Crystal	Space group	System	Theory	Remark	Result	observed
NbAgRu	P6_3/mmc, no. 194	-	PBEsol	-	lowest optical phonon at the zone centre (negative if imaginary) -64.51 cm⁻¹	-
In3AlAs2Sb2	P3m1, no. 156	-	PBEsol	-	lowest optical phonon at the zone centre (negative if imaginary) 25.94 cm⁻¹	-
TiAuZn2	F-43m	on the lattice of TiPdZn2	SCAN+rVV10	-	density of states within about 0.2 eV of the Fermi level 0.413 states/eV per atom; mean Fermi velocity 4.623 10⁵ m/s	-
V3Cr2	Fmmm, no. 69	-	MS2	-	calculated band gap 0.00 eV	-
SnPtS2Se2	Cm, no. 8	-	rev-vdW-DF2	doubtful: the gap is so narrow that the bands may be inverted	mean electron effective mass 0.35 electron masses	-
SrPtO3	Imma, no. 74	(100) in-plane biaxial strain of +2%	PBEsol	without LO-TO splitting	highest zone-center phonon frequency 602 cm⁻¹	-
epsilon-TiO	-	-	AM05+U	-	density of states within about 0.2 eV of the Fermi level 0.114 states/eV per atom	-
CoNiCu	P4mm	-	r²SCAN	-	net magnetic moment 0.81 μB per atom	-
Fe2Pd3Zn	P4/mmm, no. 123	-	r2SCAN+SOC	-	density of states within about 0.2 eV of the Fermi level 0.523 states/eV per atom; largest spin moment on one atom 3.275 μB; largest orbital moment on one atom, in size 0.062 μB	-
ZrIrCoAl	F-43m, no. 216	biaxially strained by +2.4% in the (001) plane, cell otherwise fixed	r²SCAN	-	mean distance to the nearest neighbour 2.740 Å; shortest distance from Ir to its first shell of neighbours 2.740 Å; longest distance from Ir to its first shell of neighbours 2.740 Å	-
scheelite-type YVO4	I4_1/a, no. 88	under uniaxial strain of -2% in the [001] direction	HSE06	-	calculated smallest direct gap 4.384 eV	unstrained YVO4 (zircon, I41/amd): band gap = 3.8 eV (single crystal, optical absorption and reflectance)
Cd5ZnTeS3Se2	Cm, no. 8	-	Stillinger-Weber (force field)	-	shear modulus (Hill average) 32.38 GPa; Young's modulus (Hill average) 82.08 GPa; highest zone-centre vibration of the computed cell 403.2 cm⁻¹; energy of mixing from Cd5ZnS4Se2 and Cd5ZnTe4Se2 in the Cm structure 27.17 meV/atom; Poisson's ratio (Hill average) 0.268; longitudinal speed of sound in a polycrystal 4.377 km/s	-
ScCdNi4	F-43m	-2% uniaxial strain along [001]	r²SCAN	-	lowest optical phonon at the zone centre (negative if imaginary) 134.1 cm⁻¹	-
Y2CS	R3m, no. 160	-	WC	doubtful: the gap is so narrow that the bands may be inverted	mean electron effective mass 0.18 electron masses	-
ZnScGaSe3Te	P1, no. 1	-	r²SCAN	-	density 4.577 g/cm³; mean distance to the nearest neighbour 2.479 Å; lattice constant a 5.908 Å; lattice constant b 6.045 Å; lattice constant c 6.886 Å; mean distance from the Sc site to its 4 nearest neighbours 2.639 Å	-
Rb2LaYO4	P2/m	-	PBEsol	-	transverse speed of sound in a polycrystal 2.840 km/s; elastic Debye temperature 359.0 K	-